{"compound": "α-NiMoO4", "space_group": "C2/m", "method": "SOGGA", "net spin moment [μB per atom]": 0.33}
{"compound": "Zn3MgSeSTe2", "space_group": "No. 8", "method": "GW (G₀W₀@r2SCAN)", "calculated smallest valence-to-conduction band gap at the same k-point [eV]": 2.610}
{"compound": "Mo2Ta4ZrHfC6", "space_group": "No. 6", "method": "r2SCAN-L", "density of electronic states g(E) within roughly 0.4 eV on either side of the Fermi level [states/eV per atom]": 0.287}
{"compound": "MgAl2O4 spinel", "space_group": "Fd-3m", "system": "-1.5% uniaxial strain along [111]", "method": "HSE06", "a-axis length [angstrom]": 8.055, "density ρ [g/cm3]": 3.617, "⟨d_NN⟩ [angstrom]": 1.911, "minimum distance from Al to its nearest neighbors [angstrom]": 1.907, "largest Al–ligand distance in the first coordination shell [angstrom]": 1.917, "avg. transverse strain ε_T [%]": 0.301, "measured": "unstrained MgAl2O4 (Fd-3m): a = 8.09 Å; unstrained MgAl2O4 (spinel, Fd-3m): density = 3.583 g/cm³ (at STP)"}
{"compound": "Ca2Cu3AlSn4 intermetallic", "space_group": "No. 115", "method": "PBEsol", "calculated bandgap energy [eV]": 0.00}
{"compound": "WFe2Ni5 intermetallic", "space_group": "No. 139", "method": "PBEsol+DMFT", "long-time d-shell moment in the paramagnet (maximum over sites) [Bohr magnetons]": 1.613, "instantaneous d-shell moment (maximum over sites) [Bohr magnetons]": 2.220}
{"compound": "Mg2ScZn intermetallic", "space_group": "No. 139", "method": "r2SCAN", "a-axis length [angstrom]": 4.550, "c [angstrom]": 15.57, "density ρ [g/cm3]": 3.274, "⟨d_NN⟩ [angstrom]": 2.895}
{"compound": "Zn2SSe", "space_group": "No. 8", "system": "Cm configuration, 61% heteroatomic pairs", "method": "PET-OMat-S (machine-learned potential)", "ΔH_f [eV/atom]": -0.76}
{"compound": "GeInSbTe4", "space_group": "No. 8", "method": "r2SCAN+rVV10", "cell volume per atom [Å³/atom]": 30.8}
{"compound": "Pd4Ag2ZnHg intermetallic", "space_group": "No. 123", "method": "r2SCAN+SOC", "ΔH_f [eV/atom]": -0.26}
{"compound": "FePd6Ir", "space_group": "P4/mmm", "method": "PBEsol+SOC", "net spin moment [μB per atom]": 0.48}
{"compound": "Sr2In6Ga", "space_group": "P-3m1", "method": "r2SCAN+SOC", "cell volume per atom [Å³/atom]": 27.3}
{"compound": "Ag2MgI4 (silver magnesium iodide)", "space_group": "No. 65", "method": "HSE06", "ΔH_f [eV/atom]": -0.77}
{"compound": "Ca8Co intermetallic", "space_group": "No. 225", "system": "ε_[110] = -0.75%, uniaxial", "method": "r2SCAN+rVV10", "remark": "doubtful", "density of electronic states g(E) within roughly 0.2 eV on either side of the Fermi level [states/eV per atom]": 0.751}
{"compound": "AuSn intermetallic", "space_group": "No. 191", "method": "vdW-DF-cx", "remark": "doubtful", "density of electronic states g(E) within roughly 0.2 eV on either side of the Fermi level [states/eV per atom]": 0.490}
{"compound": "Zn3Mg2S2Te3", "space_group": "No. 160", "system": "ε_[1-100] = -2%, uniaxial", "method": "PBEsol", "cell volume per atom [Å³/atom]": 25.8}
{"compound": "Co2PtPdNi4 intermetallic", "space_group": "No. 25", "method": "optB88-vdW+SOC", "net spin moment [μB per atom]": 0.84}
{"compound": "Na2HCl", "space_group": "No. 123", "method": "r2SCAN", "ΔH_f [eV/atom]": -1.12}
{"compound": "Sr4SSe3", "space_group": "No. 65", "method": "r2SCAN", "bulk modulus B [GPa]": 47}
{"compound": "VW3", "space_group": "Immm", "method": "MS-B86bl", "density of electronic states g(E) within roughly 0.2 eV on either side of the Fermi level [states/eV per atom]": 0.392, "average Fermi velocity [10⁵ m/s]": 7.215}
{"compound": "Cs2ZnSnTeSe3", "space_group": "Cm", "method": "r2SCAN", "ΔH_f [eV/atom]": -0.94}
{"compound": "Cs2FeSe2 (cesium iron selenide)", "space_group": "No. 72", "method": "PBEsol+DMFT", "calculated bandgap energy [eV]": 1.25}
{"compound": "PbTi4SiN2", "space_group": "No. 187", "method": "r2SCAN+SOC", "density of electronic states g(E) within roughly 0.2 eV on either side of the Fermi level [states/eV per atom]": 0.653}
{"compound": "Cd3SnSeTe3", "space_group": "No. 160", "method": "PBEsol", "cell volume per atom [Å³/atom]": 35.0}
{"compound": "Mg3Hg2Se4Te", "space_group": "No. 44", "method": "r2SCAN", "cell volume per atom [Å³/atom]": 28.8}
{"compound": "B6NP5", "space_group": "No. 25", "method": "PBEsol", "remark": "doubtful", "mean high-frequency relative permittivity": 9.227, "direction-averaged n(0)": 3.038}
{"compound": "CuSbSeTe", "space_group": "No. 166", "method": "rSCAN", "effective mass of electrons [m₀]": 0.13}
{"compound": "InMoOF2", "space_group": "No. 123", "method": "PBEsol", "calculated bandgap energy [eV]": 0.00}
{"compound": "Sb2GaP2As", "space_group": "No. 107", "method": "r2SCAN", "cell volume per atom [Å³/atom]": 22.1}
{"compound": "Pt4Ba2GeSb3", "space_group": "No. 115", "method": "vdW-DF-cx", "remark": "doubtful: it includes the strain energy of another functional's geometry", "ΔH_f [eV/atom]": -0.80}
{"compound": "LiMgFeO3 (lithium magnesium iron oxide)", "space_group": "No. 44", "system": "ε_[001] = +1.5%, uniaxial", "method": "HSE06", "calculated bandgap energy [eV]": 3.45}
{"compound": "C (carbon)", "space_group": "No. 12", "system": "ε_[100] = +1%, uniaxial", "method": "PBEsol", "cell volume per atom [Å³/atom]": 6.1, "measured": "unstrained C (Fd-3m): volume = 5.67 Å³/atom (323 K, diffraction)"}